DFT results

## GaAl2N3 (space group P-3m1), +1% uniaxial strain along [11-20]
B1WC results
theoretical bandgap energy: 4.06 eV
measured: GaAl2N3 (alloy, P63mc): band gap 4.87 eV (film, optical transmittance and reflectance)

## Ti3WPd2 (space group Cmmm), at 3 GPa
DFT-PBEsol results
mean atomic volume: 15.0 Å3/atom

## CaCu2S2 (space group P-3m1, trigonal)
DFT-PBEsol results
theoretical bandgap energy: 1.18 eV

## SnSiGe2 (space group C2/m, monoclinic)
DFT (LDA) results
mean atomic volume: 23.7 Å3/atom

## TaNb7 (space group P4/mmm, tetragonal)
hybrid DFT (HSE06) results
near-Fermi-level density of states (DOS, window half-width ≈ 0.2 eV): 1.200 states/eV per atom

## Ga2Al3PSb4 (space group R3m)
MACE-MPA-0 (machine-learned potential) results
mean atomic volume: 27.7 Å3/atom

## Ba3Sc2O7 (space group I4/mmm, tetragonal)
DFT (LDA) results
mean atomic volume: 14.9 Å3/atom

## Ba2Y2Zn3Ag5 (space group P1)
DFT (LDA) results
remark: doubtful: it includes the strain energy of another functional's geometry
formation energy: -0.21 eV atom⁻¹